DFT results

r2SCAN+rVV10 gives NpYNa₂Te₄ (space group P2/m) a magnetic moment of 0.00 μB per atom.

r2SCAN meta-GGA predicts that SnV₄C₂S (space group P6̄m2) has a magnetic moment of 0.00 μB per atom.

r2SCAN meta-GGA gives SnCuFeTi (space group F4̄3m) a magnetic moment of 0.00 μB per atom.

r2SCAN+U+rVV10 predicts that VAl₂Cl₈ (space group C2/c) has a magnetic moment of 0.00 μB per atom.

r2SCAN meta-GGA gives CoMn₃Ta₂ (space group R3̄m) a magnetic moment of 1.25 μB per atom.

r2SCAN meta-GGA gives GaIn₅Sc₆ (space group Cmmm) a magnetic moment of 0.00 μB per atom.

r2SCAN+U predicts that Li6CoFe(CO3)2(PO4)2 (space group Pm) has a magnetic moment of 0.00 μB per atom.

r2SCAN+U+rVV10 gives MnYCl₆ (space group C2) a magnetic moment of 0.50 μB per atom.

r2SCAN+U+rVV10 gives VTlBr₂F (space group P4/mmm) a magnetic moment of 0.00 μB per atom.

r2SCAN+rVV10 gives PaLaNa₂Se₄ (space group P2/m) a magnetic moment of 0.00 μB per atom.

r2SCAN meta-GGA predicts that CoNi12Ga3 (space group P4/mmm) has a magnetic moment of 0.46 μB per atom.

r2SCAN meta-GGA predicts that VMnAlC (space group P-3m1) has a magnetic moment of 0.60 μB per atom.

r2SCAN+rVV10 predicts that SnCeCsS₄ (space group P2₁/m) has a magnetic moment of 0.00 μB per atom.

r2SCAN+U+rVV10 predicts that Mn₂Rb₃Cl₈ (space group C2/m) has a magnetic moment of 0.00 μB per atom.

r2SCAN meta-GGA gives Ga₄Fe₄Ca₃ (space group I4̄3m) a magnetic moment of 0.00 μB per atom.

r2SCAN+U predicts that SrLaCoO4 (space group Cmcm) has a magnetic moment of 0.00 μB per atom.

r2SCAN meta-GGA predicts that Co₅ScP₂ (space group Immm) has a magnetic moment of 0.00 μB per atom.

r2SCAN meta-GGA predicts that graţianite (MnBi₂S₄) has a magnetic moment of 0.00 μB per atom.

r2SCAN+rVV10 gives CuAg₂KCl₆ (space group P1) a magnetic moment of 0.09 μB per atom.

r2SCAN meta-GGA gives PtCeGe₂ (space group Immm) a magnetic moment of 0.00 μB per atom.

r2SCAN meta-GGA gives MnFe₂Ge (space group F4̄3m) a magnetic moment of 2.13 μB per atom. When MnFe2Ge (alloy, P63/mmc) is measured, the saturation moment per atom is 1.375 μB (saturation magnetization).

r2SCAN meta-GGA predicts that rubidium sesquioxide (space group P1) has a magnetic moment of 0.10 μB per atom.

r2SCAN+rVV10 predicts that Ce4N2Te2Se (space group C2/m) has a magnetic moment of 0.43 μB per atom.

r2SCAN meta-GGA predicts that CdMg₂IO₆ (space group R3) has a magnetic moment of 0.00 μB per atom.